DFT results

When zinc-blende indium phosphide in F-43m (strained +5.4% in shear between [001] and [110]) is calculated with MACE-MPA-0 (machine-learned potential) (remark: without LO-TO splitting), the highest Γ-point phonon frequency is 289 cm-1. As measured, unstrained InP (zinc blende (B3), F-43m) has a highest zone-centre phonon of 306.9 cm⁻¹ (confocal micro-Raman).

When Al5GaN5As in Cm is calculated with PET-OMAD-S (machine-learned potential) (remark: without LO-TO splitting), the highest Γ-point phonon frequency is 712 cm-1.

We ran DFT (PBEsol) on NiCrSe2 in P-31m (lattice parameters set to TiCrSe2 values) (remark: without LO-TO splitting) and found that its highest Γ-point phonon frequency is 201 cm-1.

When WAlO4 in C2/m (+1% biaxial strain in the (010) plane) is calculated with PET-OMat-S+D3(BJ) (machine-learned potential) (remark: doubtful; without LO-TO splitting), the highest Γ-point phonon frequency is 822 cm-1.

We ran DFT (PBEsol) on AuLiBa2O4 in P4/mmm (remark: without LO-TO splitting) and found that its highest Γ-point phonon frequency is 580 cm-1.

When Sn5SSe2Te2 in R-3m is calculated with DFT (r2SCAN) (remark: without LO-TO splitting), the highest Γ-point phonon frequency is 194 cm-1.

When HfCaN2 in I-42d is calculated with MACE-MPA-0+D3(BJ) (machine-learned potential) (remark: doubtful: it relaxed to a cell whose proportions differ from the given one's by over 8%; without LO-TO splitting), the highest Γ-point phonon frequency is 689 cm-1.

We ran DFT (PBEsol) on AgRbBr2 in R-3m (remark: without LO-TO splitting) and found that its highest Γ-point phonon frequency is 120 cm-1.

We ran hybrid DFT (HSE06) on MoWO6 in R3m ([0001] axis strained by +2%, remaining dimensions unchanged) (remark: without LO-TO splitting) and found that its highest Γ-point phonon frequency is 1077 cm-1.

We ran EAM (force field) on CoFe2 in Fd-3m (remark: without LO-TO splitting) and found that its highest Γ-point phonon frequency is 502 cm-1.

When Ru2Al3 in P-3m1 is calculated with MACE-MPA-0 (machine-learned potential) (remark: without LO-TO splitting), the highest Γ-point phonon frequency is 342 cm-1.

We ran DFT (r2SCAN) on Pd3LiCa8 in P422 (remark: without LO-TO splitting) and found that its highest Γ-point phonon frequency is 301 cm-1.

When AlMg3 in Fm-3m is calculated with DFT (PBEsol) (remark: without LO-TO splitting), the highest Γ-point phonon frequency is 255 cm-1.

We ran SG4 on omega-titanium ([1-100] axis strained by +2.4%, remaining dimensions unchanged) (remark: without LO-TO splitting) and found that its highest Γ-point phonon frequency is 221 cm-1.

When Nb4N5 in I4/m ([100] axis strained by +1.5%, remaining dimensions unchanged) is calculated with DFT (PBEsol) (remark: without LO-TO splitting), the highest Γ-point phonon frequency is 664 cm-1.

We ran r2SCAN+D4 on AgFr2SbBr2Cl4 in I4/mmm (remark: without LO-TO splitting) and found that its highest Γ-point phonon frequency is 247 cm-1.